Calculated properties

ordered Mg0.6Zn0.4Se0.4Te0.6 (Imm2, orthorhombic) / r2SCAN / calculated electronic band gap: 2.23 eV
NaScO2 (P63/mmc, hexagonal) / HSE06 / volume per atom: 11.8 A^3/atom [observed: NaScO2 (R-3m): volume 11.77 Å³/atom (diffraction)]
AlInSi2O7 (C2, monoclinic) / LDA (remark: doubtful) / hole effective mass (harmonic mean over directions): 1.535 m₀
FrLiHgS2 (I-4m2, tetragonal), shear strain of +2.25% between the [110] and [001] directions / r2SCAN+D3(BJ) / calculated electronic band gap: 1.57 eV
RhNi (P4/mmm, tetragonal) / r2SCAN / room-temperature resistivity: 7.1 μΩ-cm [observed: Ni0.5Rh0.5 (alloy, Fm-3m): resistivity 40.9 μΩ cm]
TaGeSi (F222, orthorhombic) / TM / electronic density of states near the Fermi level (within about 0.2 eV): 0.342 states/eV per atom
SbSeI (P63mc) / SCAN+rVV10 / heat of formation: -0.41 eV/atom [observed: SbSeI (Pnma): formation enthalpy -22.3 kcal/mol (vapour pressure measurement)]
Si2CN4 (Aea2, orthorhombic), +1.2% [100] uniaxial strain / GFN1-xTB (tight binding) / calculated smallest valence-to-conduction band gap at the same k-point: 4.083 eV
In2Sb (P63/mmc, hexagonal) / r2SCAN+SOC / volume per atom: 27.2 A^3/atom
Cd3In (Pm-3m) / HSE06 / electronic density of states near the Fermi level (within about 0.2 eV): 0.279 states/eV per atom / avg. Fermi velocity vF: 15.10 10⁵ m/s
ZrGe2O6 (Cm) / r2SCAN (remark: without LO-TO splitting) / highest phonon wavenumber at q = 0 (without LO–TO splitting): 863 cm⁻¹
ScZrRuFe (F-43m) / HSE06 / lowest q = 0 optical phonon frequency ν_opt (minus sign if imaginary): 200.9 cm⁻¹
MgYAlGe2 (P3m1) / LDA / heat of formation: -0.55 eV/atom
FeRuAl4 (Cmmm) / PET-OMAD-S (machine-learned potential) / volume per atom: 13.1 A^3/atom
Ni2CuAl (P4/mmm) / r2SCAN-L / volume per atom: 11.4 A^3/atom
InSb3P2As2 (Cm, monoclinic), using the InGa3P2As2 cell parameters / PBEsol / electronic density of states near the Fermi level (within about 0.2 eV): 0.386 states/eV per atom
SrCaBi2O6 (R3), -1.5% biaxial strain in the (10-10) plane / revPBE0 / calculated smallest valence-to-conduction band gap at the same k-point: 4.438 eV / elastic strain energy: 2.819 meV atom⁻¹ / direction-averaged in-plane stress σip (positive for tension): -1.974 GPa
GaY2Ag (Fm-3m, cubic), using the MgY2Ag cell parameters / N12 / electronic density of states near the Fermi level (within about 0.2 eV): 0.711 states/eV per atom / avg. Fermi velocity vF: 2.788 10⁵ m/s
TiO2 (titanium dioxide) (Pmmn, orthorhombic) / LDA (VWN) / calculated smallest valence-to-conduction band gap at the same k-point: 2.959 eV [observed: TiO2 (anatase, I41/amd): smallest direct gap 3.5 eV]
Y3Te2Se (P-3m1, trigonal) / AM05 / electronic density of states near the Fermi level (within about 0.2 eV): 0.608 states/eV per atom
Ge2Sn2S3Se (Pm) / SOGGA / Γ-point frequency of the computational cell's topmost phonon branch: 228.1 cm⁻¹
Ag4Zn2Si2Se3S5 (P1), +3% uniaxial strain along [100] / HSE06 / calculated smallest valence-to-conduction band gap at the same k-point: 2.548 eV
Sn4Ge2SeTe5 (P3m1, trigonal) / PET-OMat-S (machine-learned potential) / heat of formation: -0.24 eV/atom
NaLiAg2HfS4 (P-42m, tetragonal), +2% biaxial strain parallel to (001), zero out-of-plane strain / evGW0@r2SCAN / calculated electronic band gap: 3.11 eV